Compound & Symmetry & Case & Method & Result & lab value \\
\hline
TaPdAl & I4mm & - & SOGGA & density of states within about 0.2 eV of the Fermi energy 0.336 states/eV per atom; mean Fermi velocity ⟨v$_{F}$⟩ 4.779 10⁵ m/s; Drude plasma energy ħω_p averaged over directions 4.018 eV; ω$_{p}$ (basal plane) 4.190 eV; intraband plasma energy for polarisation parallel to the c axis 3.650 eV; bulk resistivity × MFP, directional mean 16.82 10⁻¹⁶ Ω m² & - \\
La$_{2}$NiZnC & P4/mmm, No. 123 & - & DFT (PBEsol) & density of states within about 0.2 eV of the Fermi energy 0.833 states/eV per atom; shear modulus (VRH average) 37.65 GPa; VRH Young's modulus 98.87 GPa; stiffness matrix element C11 159.0 GPa; stiffness matrix element C12 38.01 GPa; stiffness matrix element C13 44.59 GPa & - \\
PdCoO$_{2}$ delafossite & - & under 5 GPa & r²SCAN+rVV10 & density of states within about 0.2 eV of the Fermi energy 0.112 states/eV per atom; Drude plasma energy ħω_p averaged over directions 3.920 eV; ω$_{p}$ (basal plane) 4.798 eV; bulk resistivity × MFP, directional mean 22.82 10⁻¹⁶ Ω m²; (ρλ)_ab 15.23 10⁻¹⁶ Ω m²; c-axis resistivity–mean free path product 5964 10⁻¹⁶ Ω m² & PdCoO2 (R-3m): plasma energy 0.285 eV (along c, at room temperature, from a fit to reflectance spectra, on a single crystal); PdCoO2 (R-3m) at ambient pressure: plasma energy 4.09 eV (single crystal, in the basal plane, Drude fit to the optical conductivity) \\
W$_{2}$AlNi & Pmm2, No. 25 & - & r2SCAN meta-GGA & density of states within about 0.2 eV of the Fermi energy 0.855 states/eV per atom; mean Fermi velocity ⟨v$_{F}$⟩ 2.689 10⁵ m/s; Drude plasma energy ħω_p averaged over directions 4.186 eV; bulk resistivity × MFP, directional mean 9.825 10⁻¹⁶ Ω m² & - \\
Zr2AlC & R-3m & - & LAK & density of states within about 0.2 eV of the Fermi energy 0.272 states/eV per atom; mean Fermi velocity ⟨v$_{F}$⟩ 5.879 10⁵ m/s & - \\
ScIrSn & F$\bar{4}$3m, No. 216 & - & rev-vdW-DF2 & density of states within about 0.2 eV of the Fermi energy 1.172 states/eV per atom; mean Fermi velocity ⟨v$_{F}$⟩ 3.138 10⁵ m/s; shear modulus (VRH average) 35.73 GPa; VRH Young's modulus 97.67 GPa; stiffness matrix element C11 182.0 GPa; stiffness matrix element C12 92.46 GPa & - \\
Mo$_{4}$CuGa & I422, No. 97 & - & HSE06 hybrid DFT & density of states within about 0.2 eV of the Fermi energy 0.439 states/eV per atom & - \\
Sc$_{2}$RhPt & P4/mmm, No. 123 & - & HSE06 hybrid DFT & density of states within about 0.2 eV of the Fermi energy 0.342 states/eV per atom; mean Fermi velocity ⟨v$_{F}$⟩ 7.891 10⁵ m/s & - \\
RaNiBr$_{6}$ & R$\bar{3}$m, No. 166 & cell parameters taken from RaPdBr$_{6}$ & optB86b-vdW & density of states within about 0.2 eV of the Fermi energy 0.492 states/eV per atom & - \\
Zr$_{4}$PtAg & P4/mmm, No. 123 & - & LAK & density of states within about 0.2 eV of the Fermi energy 0.497 states/eV per atom & - \\
Au$_{5}$Cu & P4/mmm, No. 123 & - & HSE06 hybrid DFT & density of states within about 0.2 eV of the Fermi energy 0.209 states/eV per atom & - \\
La$_{2}$SnTe & R$\bar{3}$m, No. 166 & - & DFT-LDA & density of states within about 0.2 eV of the Fermi energy 0.346 states/eV per atom; mean Fermi velocity ⟨v$_{F}$⟩ 3.486 10⁵ m/s & - \\
Y2ZnIn & P4/mmm & +1.2% uniaxial strain along [001] & HISS & density of states within about 0.2 eV of the Fermi energy 0.503 states/eV per atom; mean Fermi velocity ⟨v$_{F}$⟩ 5.014 10⁵ m/s; strain energy E$_{s}$ 0.788 meV atom⁻¹; tension-positive uniaxial stress 0.841 GPa & - \\
RuCd2 & P4/mmm & on the lattice of RuIn2 & DFT-LDA & density of states within about 0.2 eV of the Fermi energy 0.803 states/eV per atom & - \\
LiTiZnGa & Pmmm, No. 47 & cell parameters taken from MgTiZnGa & r2SCAN meta-GGA & density of states within about 0.2 eV of the Fermi energy 0.548 states/eV per atom; mean Fermi velocity ⟨v$_{F}$⟩ 3.992 10⁵ m/s; Drude plasma energy ħω_p averaged over directions 4.198 eV; bulk resistivity × MFP, directional mean 13.78 10⁻¹⁶ Ω m² & - \\
K2ZrRuO6 & Fm-3m & - & rev-vdW-DF2+SOC & density of states within about 0.2 eV of the Fermi energy 0.491 states/eV per atom & - \\